Simulation summary

AlGa2P2As (Imm2) by DFT-r2SCAN => calculated E_gap 1.87 eV
InGa3AlSb5 (R3m) by PET-OMAD-S+D3(BJ) (machine-learned potential) => Hill shear modulus 24.34 GPa, polycrystalline Young's modulus (Hill) 63.08 GPa, VRH Poisson's ratio 0.296, Vickers hardness predicted by an empirical model 3.675 GPa, isotropic aggregate VP 3.894 km s⁻¹, transverse acoustic velocity vT in polycrystalline form 2.096 km s⁻¹
WNb2 (Fmmm) by SevenNet-0 (machine-learned potential) (remark: without LO-TO splitting) => ω_max(Γ) 203 cm^-1
CdPbSSe (R3m), +1.6% (0001) biaxial strain, out-of-plane dimension fixed by DFT-r2SCAN => calculated E_gap 0.93 eV
GeSi9C2 (Cm), +1.5% (010) biaxial strain by AM05 => electronic DOS in a window of about ±0.4 eV centered on the Fermi energy 0.128 states/eV per atom
RuCo4Ni2 (Cm) by DFT-PBEsol => electronic DOS in a window of about ±0.2 eV centered on the Fermi energy 1.322 states/eV per atom, near-EF spin polarization -28.81 %, maximum local spin moment 1.581 Bohr magnetons
TiSi2-type titanium digermanide, uniaxial strain ∥ [010]: -0.75% by MACE-MPA-0 (machine-learned potential) => atomic volume 16.0 A^3/atom [lab value: unstrained TiGe2 (Fddd): volume 15.97 Å³/atom (diffraction)]
RuCo (C2/m) by DFT-PBE => magnetic moment per atom 0.51 Bohr magnetons per atom
AuAlO2 (P4/mmm) by SevenNet-l3i5 (machine-learned potential) (remark: doubtful: it includes the strain energy of another functional's geometry) => E_form -1.05 eV/atom
Mg2TiGeO6 (R3) by rigid-ion Morse (force field) => C44 59.88 GPa, VRH Poisson's ratio 0.292, isotropic aggregate VP 8.191 km s⁻¹, transverse acoustic velocity vT in polycrystalline form 4.437 km s⁻¹, ΘD (elastic) 678.8 K
LiCo6P4 (P-6m2), +3% biaxial strain in the (10-10) plane by DFT-PBE => electronic DOS in a window of about ±0.4 eV centered on the Fermi energy 0.640 states/eV per atom, strain energy per atom 21.58 meV per atom, average in-plane normal stress (+ tensile, − compressive) 9.935 GPa
GaSc3N4 (Pmm2) by DFT-PBE => cell length a 3.627 Å, unit-cell parameter b 4.520 Å, unit cell dimension c 6.373 Å, mass density 4.141 g/cm^3, average nearest-neighbour interatomic distance 2.081 Å, shortest Sc–neighbor distance in the first coordination shell 2.073 Å
LaNi4Ga (P-6m2) by DFT-r2SCAN => electronic DOS in a window of about ±0.2 eV centered on the Fermi energy 0.596 states/eV per atom
sodium germanate (Cmc21), at 20 GPa by HSE06@PBE => calculated E_gap 4.76 eV
Ta2RuNiSi2 (R-3m) by DFT-PBEsol => calculated E_gap 0.00 eV
InGaAl2O6 (Cm), -0.5% (001) biaxial strain by DFT-PBE => reciprocal of the direction-averaged inverse hole effective mass 4.678 m₀, strain energy per atom 0.498 meV per atom, average in-plane normal stress (+ tensile, − compressive) -1.153 GPa
HfZr2TiO8 (Pm), +2.4% (001) biaxial strain by PET-MAD-S 1.6 (machine-learned potential) => strain energy per atom 8.282 meV per atom, average in-plane normal stress (+ tensile, − compressive) 4.623 GPa
Sr2HfTiO6 (I4/m) by DFT-PBE (remark: doubtful) => reciprocal of the direction-averaged inverse hole effective mass 1.661 m₀
LaBi3 (Pm-3m) by DFT-PBEsol => mass density 10.55 g/cm^3, average nearest-neighbour interatomic distance 3.493 Å, cell length a 4.940 Å, ⟨d⟩ from the La site to its 12 NNs 3.493 Å [lab value: a = 4.99 Å]
Mo6BC3 (Amm2) by DFT-r2SCAN => atomic volume 11.1 A^3/atom
MoSeTe (P-6m2), +1.5% (0001) biaxial strain, out-of-plane dimension fixed by PBE+D3(BJ) => me* 0.68 m₀
SnGe3Te4 (C2/m) by MACE-MPA-0 (machine-learned potential) => atomic volume 28.4 A^3/atom
Hf4VC5 (R-3m) by PET-OMAD-S (machine-learned potential) => C44 195.0 GPa
KN3 (P4/mmm) by DFT-PBEsol => frequency of the lowest Γ-point optical mode (negative values denote imaginary frequencies) 86.03 cm^-1, average high-frequency dielectric constant 2.481, polarization-averaged long-wavelength refractive index 1.575, signed birefringence (nε − nω) 0.423 [lab value: KN3 (I4/mcm): electronic permittivity 2.3, size of the birefringence 0.14 (at 589 nm, approximate value)]
InGa2Al2P5 (R3m) by PET-MAD-S 1.6 (machine-learned potential) => Hill shear modulus 43.61 GPa, polycrystalline Young's modulus (Hill) 109.8 GPa, C11 140.8 GPa, C12 46.30 GPa, C13 37.68 GPa, C33 159.1 GPa
Co2Pd2GeSi3 (Pm), fixed Co2Ni2GeSi3 cell by DFT-PBEsol => calculated E_gap 0.00 eV
SnPbGe2 (R3m) by SCAN => electronic DOS in a window of about ±0.2 eV centered on the Fermi energy 0.125 states/eV per atom
magnetite (iron(II,III) oxide) by DFT-PBEsol (remark: doubtful: the average over energy may be far from the value at the Fermi level itself, and can even change the other way) => near-EF spin polarization -65.20 %
CaV2GeO6 (Cc) by PBE+U => E_form -2.57 eV/atom
MgTiS3 (Cm) by r2SCAN+rVV10 => calculated smallest valence-to-conduction band gap at the same k-point 0.299 eV
gupeiite (triiron silicide) by DFT-PBEsol => electronic DOS in a window of about ±0.2 eV centered on the Fermi energy 0.828 states/eV per atom, average Fermi velocity 2.210 10⁵ m/s, near-EF spin polarization 3.68 %, maximum local spin moment 2.451 Bohr magnetons [lab value: ordered moment 2.3 μB (D03, for Fe, B site, approximate, neutron diffraction)]
Mo4SSeTe6 (Pm), uniaxial strain ∥ [010]: -1.5% by rev-vdW-DF2 => reciprocal of the direction-averaged inverse hole effective mass 2.591 m₀, strain energy per atom 2.370 meV per atom, axial stress under uniaxial loading (tensile positive) -2.087 GPa